Simulation summary

formula	space group	case	functional	result	experimental value
K2NaSb	P63/mmc	-	DFT-PBE	net spin moment 0.0 Bohr magnetons per atom	-
BaMgZnSb2	I-4m2	-	DFT (r2SCAN)	mass density 5.35 g/cc; E_hull (compound itself excluded from the hull) 41 meV per atom; cohesive energy 2.84 eV per atom	-
nickel antimony sulfide	P2_13	-	DFT (r2SCAN)	ΔE_f -0.3 eV per atom	-
V2LiNaO6	C2	without spin polarization	DFT (r2SCAN)	mass density 2.93 g/cc; cohesive energy 5.42 eV per atom	-
RuSiS	P2_1/c	-	DFT (r2SCAN)	mass density 5.90 g/cc; cohesive energy 5.15 eV per atom	-
TlCsF2	P2_1/m	-	r2SCAN+rVV10	net spin moment 0.0 Bohr magnetons per atom	-
ZrNi2ZnBi2	P-4m2	-	DFT (r2SCAN)	ΔE_f -0.3 eV per atom	-
fergusonite YNbO4	C2/c	-	DFT-PBE	ΔE_f -3.2 eV per atom	-
EuY2O4	Cmcm	-	DFT (r2SCAN)	mass density 6.38 g/cc; E_hull (compound itself excluded from the hull) 41 meV per atom; cohesive energy 6.70 eV per atom	-
VLuB4	P6/mmm	-	DFT (r2SCAN)	net spin moment 0.0 Bohr magnetons per atom	-
Ba(OH)2·3H2O	Pm	-	DFT (r2SCAN)	V/N 10 Å³/atom	BaH8O5 (Pnma): volume = 9.28 Å³/atom (diffraction)
potassium cuprate(III)	Cmcm	-	hybrid DFT (HSE06)	computed direct band gap 3.40 eV; mass density 3.18 g/cc	-
cesium phosphate	Cc	-	DFT-PBE	ΔE_f -2.1 eV per atom	Cs3PO4 (Pnma): formation enthalpy = -2.473 eV/atom (298 K)
magnesium metaphosphate	I-42m	-	DFT (r2SCAN)	optical dielectric constant calculated with r2SCAN 1.84	-
CrNiKF6	P-31c	-	r2SCAN+U+rVV10	mass density 3.30 g/cc; E_hull (compound itself excluded from the hull) 20 meV per atom	-
V2BaH6	Fd-3m	-	DFT (r2SCAN)	net spin moment 0.0 Bohr magnetons per atom	-
Ni2Al	P6422	-	DFT (r2SCAN)	V/N 11 Å³/atom	-
vacancy-ordered double perovskite cesium hexachlorostannate	-	-	optB86b-vdW	net spin moment 0.0 Bohr magnetons per atom	-
Be3VTi	P4/mmm	-	DFT (r2SCAN)	compression modulus 139 GPa	-
CoCa4O5	R-3m	-	r2SCAN+U+rVV10	computed band gap E_g 3.2 eV	-
Au3Cs5TeO3	P-3m1	-	DFT (r2SCAN)	mass density 5.78 g/cc; E_hull (compound itself excluded from the hull) 95 meV per atom; cohesive energy 3.00 eV per atom	-
Eu2SiS4	Fddd	-	DFT-PBE	computed band gap E_g 0.0 eV	-
Na4Cu3MnO12	P1	-	DFT (r2SCAN)	highest magnetic moment on any atom 0.57 μB; J_s 0.08 T; spin polarization ratio at the Fermi energy (absolute value) 51 %; E(lowest non-FM order) − E(FM) 2 meV per magnetic atom	-
potassium hydrogen selenite	P-1	-	DFT (r2SCAN)	net spin moment 0.0 Bohr magnetons per atom	-